Simulation summary

formula & space group & system & experiment & functional & remark & result \\
\hline
Ca3CdO4 & Cmmm & -0.5% uniaxial strain along [100] & - & HSE06@PBE & - & theoretical bandgap 4.25 eV \\
AgCu$_5$Sn$_2$ & Pmm2, No. 25 & (001) biaxial strain, ε = -0.8% & - & PET-OMAD-S (machine-learned potential) & - & volume per atom 14.5 Å³/atom \\
TlNiAlF$_6$ & P$\bar{3}$1c, No. 163 & - & - & DFT-r2SCAN & - & largest on-site spin moment 1.800 Bohr magnetons \\
In$_3$PAs$_2$ & P3m1, No. 156 & - & In3PAs2 (alloy, F-43m): band gap = 0.7 eV (0 K, transmission edge and photoluminescence) & AM05 & - & theoretical bandgap 0.00 eV \\
SrCaAsCl & Pmmm, No. 47 & - & - & PET-OMat-S (machine-learned potential) & without LO-TO splitting & top zone-centre optical mode 221 1/cm \\
GeTiO$_3$ & Pm$\bar{3}$m, No. 221 & - & - & DFT-PBE & doubtful & electron effective mass m* 0.28 mₑ \\
CaAgGe & P$\bar{6}$2m, No. 189 & (0001) biaxial strain, ε = +1% & - & DFT-r2SCAN & - & DOS within ~0.2 eV of E$_F$ 0.523 states/eV per atom; strain energy per atom 1.440 meV per atom; mean in-plane normal stress in the tension-positive convention 1.046 GPa \\
ScBa$_2$Cu$_3$O$_7$ & Pmmm, No. 47 & - & - & DFT-PBEsol & - & volume per atom 12.5 Å³/atom \\
rock-salt aluminum phosphide & - & - & AlP (F-43m): bulk modulus = 95 GPa & SevenNet-l3i5 (machine-learned potential) & - & B$_0$ 102 GPa \\
Li$_2$TaNbO$_6$ & C2, No. 5 & under uniaxial strain of +1% in the [010] direction & - & MS2 & - & m$_h$* (harmonic average over directions) 1.570 mₑ \\
Ba$_2$ScTaO$_6$ & Pmm2, No. 25 & under uniaxial strain of +1.5% in the [100] direction & - & rSCAN & - & electron effective mass m* 0.56 mₑ \\
PbSrHfNbO$_6$ & F$\bar{4}$3m, No. 216 & - & - & DFT-PBE & - & volume per atom 13.9 Å³/atom \\
cadmium iodide (CdI$_2$) & - & 2D sheet & - & DFT-HSE06 & - & ionization energy 7.10 eV \\
W3MoS8 & P-6m2 & +2.25% shear strain between [1-100] and [0001] & - & GFN1-xTB (tight binding) & - & electron effective mass m* 0.89 mₑ \\
tin disulfide (SnS$_2$) & Fd$\bar{3}$m, No. 227 & (001) biaxial strain, ε = +2.25% & - & PBE+D3(BJ) & - & m$_h$* (harmonic average over directions) 0.866 mₑ; strain energy per atom 4.972 meV per atom; mean in-plane normal stress in the tension-positive convention 1.422 GPa \\
MoVSn2Se8 & Pm & -0.8% biaxial strain in the (001) plane & - & rev-vdW-DF2 & - & lattice constant a 8.758 angstrom; b 3.515 angstrom; c lattice constant 9.026 angstrom; D$_{calc}$ 6.075 g/cc; mean nearest-neighbour distance 2.591 angstrom; distance from vanadium to the closest atom in its first coordination shell 2.450 angstrom \\